[DFT-r2SCAN] niccolite (nickel arsenide): volume per atom = 14 Å^3/atom; vs experimental value: volume 14.07 Å³/atom (diffraction)
[MACE-MPA-0 (machine-learned potential)] ordered PdTe0.5Se1.5 [Pc], neutral V_{Pd} (next to 4 Se and 2 Te), 24 atoms per supercell, pure elements as reference (remark: doubtful: it includes the strain energy of another functional's geometry): ΔE_f = 0.7 eV
[DFT-PBEsol] beta-silicon nitride, Sb_{Si}, 1 out of 18: energy of substitution = 6.8 eV
[DFT-r2SCAN] orthorhombic copper germanium selenide [Imm2], (100) face, 8.0 Å thick (remark: doubtful): DOS within ~0.2 eV of E_F = 0.138 states/eV per atom